Computed values

Compound	Symmetry	System	expt.	Functional	Remark	Result
CuSnAsSb	R3m	-	-	HSE06 hybrid DFT	-	theoretical band gap 0.00 eV
HfAu$_4$Zn	P-1	-	-	GGA-PBEsol	-	volume 17.1 Å³/atom
YLuSbTe	C2/m	-	-	HSE06 hybrid DFT	-	density of states within about 0.4 eV of the Fermi level 0.349 states/eV per atom; shear modulus (Hill average) 37.30 GPa; Young's modulus (Hill average) 93.89 GPa; highest zone-centre vibration of the computed cell 181.2 cm⁻¹; energy of mixing from Y2SbTe and Lu2SbTe in the R-3m structure -1.060 meV/atom; Poisson's ratio (Hill average) 0.259
ordered In$_{0.25}$Al$_{0.75}$As$_{0.25}$P$_{0.25}$Sb$_{0.5}$	Cm	-	-	DFT-LDA	-	hole mass (harmonic mean over directions) 0.214 m_e; highest zone-centre vibration of the computed cell 380.7 cm⁻¹
Ge-I	-	under 1 GPa pressure	Ge (diamond, Fd-3m) at ambient pressure: thermal conductivity 58.6 W/(m K)	GGA-PBEsol	-	mean lattice thermal conductivity at 300 K 53.23 W/(m K); mean lattice thermal conductivity at 300 K with a single isotope of each element 59.27 W/(m K)
BaSr$_2$Zn$_3$O$_6$	C2	-	-	rigid-ion Morse (force field)	-	volume 15.9 Å³/atom
In$_2$BiSbO$_8$	Immm	-	-	HSE06 hybrid DFT	-	energy of formation -1.35 eV/atom
La$_2$O$_2$S	Pnnm	-	La2O2S (P-3m1): volume 19.70 Å³/atom (diffraction)	GGA-PBEsol	-	volume 19.2 Å³/atom
CaZnO$_2$	R-3m	constrained to the SrZnO$_2$ lattice	-	DD-r2SCANH	-	theoretical smallest direct gap 5.375 eV
zinc-blende MgSe	F-43m	-	-	MACE-MPA-0 (machine-learned potential)	-	volume 27.1 Å³/atom
Sr2Zn4AlInSi2	C2	-	-	GGA-PBEsol	-	lowest optical phonon at the zone centre (negative if imaginary) 82.85 cm⁻¹
Al$_3$AsSb$_2$	P6$_3$mc	-	-	PET-OMat-S (machine-learned potential)	-	bulk modulus 53 GPa
Na2MgZnAs2	P-4m2	-	-	GGA-PBEsol	without LO-TO splitting	top optical phonon 283 cm-1
MgSnZn3O5	Imm2	-	-	HISS	doubtful	theoretical band gap 0.77 eV
WNi$_3$	Pm-3n	-	-	r2SCAN meta-GGA	-	Poisson's ratio (Hill average) 0.395; longitudinal speed of sound in a polycrystal 5.234 km/s; transverse speed of sound in a polycrystal 2.185 km/s; elastic Debye temperature 323.3 K
Cd$_3$Sn$_3$Se$_5$Te	P3m1	-	-	optB88-vdW	doubtful: it includes the strain energy of another functional's geometry	energy of formation -0.36 eV/atom